Calculated properties

Formula & Space group & Case & expt. & Theory & Remark & Ionization potential (IP) [eV] \\
\hline
CuP2 (copper diphosphide) & No. 14 & (110) surface, 3.5 Å slab & - & r2SCAN+D3(BJ) & - & 5.0 \\
BiSbI6 & R3 & sheet, 1 layer & - & PBEsol+D3 & - & 6.3 \\
TiSSe & No. 186 & isolated sheet, 1 monolayer & - & PBE & - & 6.2 \\
TiSi3C4 & P3m1 & (11-20) surface, 7.8 Å film & - & LDA & - & 5.0 \\
MoTeSe & No. 12 & isolated sheet, 2-layer stack & - & HSE06@PBE & - & 5.0 \\
MgO (magnesium oxide) & No. 225 & (110) surface, 4.5 Å slab & MgO (Fm-3m): ionisation energy 6.7 eV (MIES) & r2SCAN & - & 4.6 \\
ordered Si1.5Ge0.5C (100) & No. 5 & 10.2 Å slab & - & PBE & - & 4.8 \\
Ge2BiSbTe5 (010) & No. 8 & 12.1 Å slab & - & LAK & - & 4.5 \\
KNO3 phase IV & Pnma & (010) surface, 5.3 Å film & - & PBEsol+D3 & - & 5.7 \\
SnPbSTe (100) & No. 59 & 8.7 Å slab & - & LDA & - & 4.5 \\
Ga2AlLi3S3Se3 (010) & No. 8 & 16.5 Å slab & - & PBEsol & - & 5.4 \\
NaBiS2 (sodium bismuth sulfide) & No. 166 & (11-20) surface, 12.2 Å slab & - & r2SCAN & - & 5.0 \\
zinc-blende ZnSe (110) & No. 216 & 4.0 Å slab & ionisation energy 6.82 eV ((110) face) & PBEsol & - & 5.8 \\
ScInN2 & C2/m & (010) surface, 6.4 Å film & - & WC & - & 4.1 \\
rutile germanium dioxide (101) & No. 136 & 4.8 Å slab & - & HSE06@PBE & - & 9.5 \\
Na3PSe4 & P-421c & (100) surface, 11.0 Å film & - & PBE & - & 5.4 \\
CdZnTe2 & P3m1 & (11-20) surface, 6.6 Å film & - & LDA & - & 5.7 \\
SrZrO3 (strontium zirconate) & No. 62 & (100) surface, 8.7 Å slab & - & TPSS & - & 5.8 \\
HfZrO4 & P21/m & (010) surface, 3.6 Å film & - & PBEsol & - & 6.3 \\
ordered Si0.5Ge0.25Sn0.25 (11-20) & No. 160 & 6.2 Å thick hydrogen-passivated film & - & r2SCAN & - & 4.9 \\
ferruccite (sodium tetrafluoroborate) & - & (001) surface, 13.8 Å slab & - & PBEsol & - & 9.2 \\
BiSbBr6 & No. 5 & isolated sheet, 1 monolayer & - & PBE+D3(BJ) & - & 6.8 \\
SnSSe & - & isolated sheet & - & LDA & doubtful & 6.5 \\
ilmenite cadmium titanate (10-11) & No. 148 & 4.3 Å slab & - & PBEsol & - & 5.9 \\
ordered Sn0.5Si0.5O2 (110) & No. 20 & 15.3 Å slab & - & HSE06 & - & 9.6 \\
ordered Zr0.5Ti0.5S2 (010) & No. 11 & 3.7 Å slab & - & r2SCAN & - & 6.6 \\
In5P4As & Imm2 & (100) surface, 6.4 Å film & - & PBE & - & 5.2 \\
Ca2SeTe & R-3m & (11-20) surface, 8.7 Å film & - & PBEsol+D3(BJ) & - & 4.5 \\
B1 calcium selenide (001) & - & 11.8 Å slab & - & LDA & - & 5.1 \\
3R-molybdenum diselenide & - & isolated sheet, 2-layer stack & - & HSE06@PBE & doubtful & 5.2 \\
AlInSc2N4 (010) & No. 12 & 7.9 Å slab & - & PBE & - & 4.0 \\
SnGe3Se2Te2 & Cm & (010) surface, 10.3 Å film & - & LDA & - & 4.8 \\